Simulation summary

DFT-LDA gives TiHfS2Se2 (P2/m) (remark: doubtful) a DOS within ~0.2 eV of E_F of 0.177 states/eV per atom. DFT (PBEsol) predicts that PbBaGe₂O₆ (P4/mmm) has a DOS within ~0.2 eV of E_F of 0.166 states/eV per atom, a G_VRH of 114.8 GPa, a polycrystalline Young's modulus (Hill) of 280.9 GPa, an elastic tensor component C11 of 273.7 GPa, an elastic tensor component C12 of 118.3 GPa and an elastic tensor component C13 of 115.2 GPa. r2SCAN meta-GGA gives ordered Si₀.₅Ge₀.₁₂₅Sn₀.₃₇₅ (Cm) (+1% uniaxial strain along [100]) a DOS within ~0.2 eV of E_F of 0.015 states/eV per atom, an E_strain of 0.862 meV/atom and a uniaxial stress (tension positive) of 1.127 GPa. DFT (PBE) gives CoFeB₂ (P2₁/m) (+1.6% biaxial strain in the (001) plane, other dimensions held) a DOS within ~0.2 eV of E_F of 0.653 states/eV per atom, an electron spin polarization in an energy window around E_F of -68.62 %, a largest local spin magnetic moment μ_spin of 1.153 Bohr magnetons and an average in-plane stress (tensile positive) of 10.16 GPa. RPBE predicts that a sheet of TiSSe has a DOS within ~0.2 eV of E_F of 0.200 states/eV per atom. r2SCAN meta-GGA predicts that Sn₈AuPd (C222) (-2.25% biaxial strain in the (001) plane) has a DOS within ~0.2 eV of E_F of 0.347 states/eV per atom and an average in-plane stress (tensile positive) of -3.134 GPa. vdW-DF-cx gives SrRuO3 (I4/mcm) a DOS within ~0.2 eV of E_F of 0.585 states/eV per atom, an electron spin polarization in an energy window around E_F of -18.52 % and a largest local spin magnetic moment μ_spin of 1.056 Bohr magnetons. In experiments on SrRuO3 (Pnma), the ordered moment is 1.4 μB (for Ru, neutron powder diffraction). DFT (PBEsol) predicts that TaNbC2 (P4/mmm) (at 2.5 GPa) has a DOS within ~0.2 eV of E_F of 0.329 states/eV per atom and an average Fermi velocity of 8.713 10⁵ m/s. DFT (PBE) gives ordered V₃Ge₀.₅Si₀.₅ (Pm-3) (-0.5% uniaxial strain along [001]) a DOS within ~0.2 eV of E_F of 1.413 states/eV per atom, an E_strain of 0.154 meV/atom and a uniaxial stress (tension positive) of -0.923 GPa. r2SCAN meta-GGA gives WP (P-6m2) a DOS within ~0.2 eV of E_F of 0.367 states/eV per atom and an average Fermi velocity of 6.974 10⁵ m/s. DFT (PBEsol) gives ordered Sn₀.₁Si₀.₄Ge₀.₅ (R3m) (+2% biaxial strain in the (0001) plane) a DOS within ~0.2 eV of E_F of 0.049 states/eV per atom, an E_strain of 8.127 meV/atom and an average in-plane stress (tensile positive) of 2.985 GPa. rev-vdW-DF2 gives HfV3Si4 (Pm) a DOS within ~0.2 eV of E_F of 0.766 states/eV per atom. DFT (PBE) gives InBiO₂Se (P2/m) (at 10 GPa) a DOS within ~0.2 eV of E_F of 0.272 states/eV per atom. r2SCAN meta-GGA predicts that Sn₄CdS₂Te₃ (I4mm) has a DOS within ~0.2 eV of E_F of 0.147 states/eV per atom. DFT (PBE) gives ordered CoGa₀.₅Al₀.₅ (P4/mmm) (+3% uniaxial strain along [110], other dimensions held) a DOS within ~0.2 eV of E_F of 0.584 states/eV per atom, an average Fermi velocity of 2.349 10⁵ m/s, an E_strain of 9.958 meV/atom and a uniaxial stress (tension positive) of 8.609 GPa. revPBE gives AlGa₂Mn (Fm-3m) (remark: not the ground state) a DOS within ~0.2 eV of E_F of 0.549 states/eV per atom, an average Fermi velocity of 6.550 10⁵ m/s, an electron spin polarization in an energy window around E_F of -38.16 % and a largest local spin magnetic moment μ_spin of 3.511 Bohr magnetons. DFT (PBEsol) gives SrZrPd2P2 (R3m) a DOS within ~0.2 eV of E_F of 0.156 states/eV per atom. DFT (PBE) gives α-Ge a DOS within ~0.2 eV of E_F of 0.030 states/eV per atom. DFT (PBEsol) predicts that ZrRuN2 (P3m1) (at 10 GPa) has a DOS within ~0.2 eV of E_F of 0.443 states/eV per atom. DFT-LDA gives Cu3Au-type MnPt₃ a DOS within ~0.2 eV of E_F of 0.889 states/eV per atom, an electron spin polarization in an energy window around E_F of 38.52 % and a largest local spin magnetic moment μ_spin of 3.559 Bohr magnetons. In experiments on MnPt3 (Pm-3m), the ordered moment is 3.64 μB (Cu3Au type, for Mn). r2SCAN meta-GGA predicts that VSnPtSe6 (P3m1) has a DOS within ~0.2 eV of E_F of 0.333 states/eV per atom, an electron spin polarization in an energy window around E_F of 74.20 % and a largest local spin magnetic moment μ_spin of 1.687 Bohr magnetons. rVV10 predicts that ordered PbGeSe₁.₅Te₁.₅ (Cm) has a DOS within ~0.2 eV of E_F of 0.604 states/eV per atom. DFT (PBEsol) gives bcc Sb a DOS within ~0.2 eV of E_F of 0.628 states/eV per atom and an average Fermi velocity of 14.13 10⁵ m/s. DFT (PBEsol) predicts that TiLaSi (I4₁md) has a DOS within ~0.2 eV of E_F of 1.477 states/eV per atom. r2SCAN meta-GGA gives Ba2ZrTaO6 (P4/mmm) a DOS within ~0.2 eV of E_F of 0.196 states/eV per atom. DFT (PBEsol) gives Ag₃Zn (Cmmm) (remark: doubtful) a DOS within ~0.2 eV of E_F of 0.281 states/eV per atom. r2SCAN meta-GGA predicts that CoIrRuTa (Pmmm) has a DOS within ~0.2 eV of E_F of 0.781 states/eV per atom and an average Fermi velocity of 4.112 10⁵ m/s. DFT-LDA gives MgGe₂SnTe₅ (P3m1) a DOS within ~0.2 eV of E_F of 0.553 states/eV per atom. r2SCAN meta-GGA predicts that Pb5C3Ge2 (R3m) (at 1 GPa) has a DOS within ~0.2 eV of E_F of 0.243 states/eV per atom. PW91 gives Zr₃CN (R-3) (-3% biaxial strain in the (0001) plane, other dimensions held) a DOS within ~0.2 eV of E_F of 0.688 states/eV per atom. r2SCAN meta-GGA predicts that Fe₂Hf (Fd-3m) has a DOS within ~0.2 eV of E_F of 0.481 states/eV per atom, an electron spin polarization in an energy window around E_F of 3.34 % and a largest local spin magnetic moment μ_spin of 2.320 Bohr magnetons. DFT-LDA gives Fe4S3Te (P4mm) (+3% biaxial strain in the (001) plane) (remark: doubtful) a DOS within ~0.2 eV of E_F of 0.625 states/eV per atom.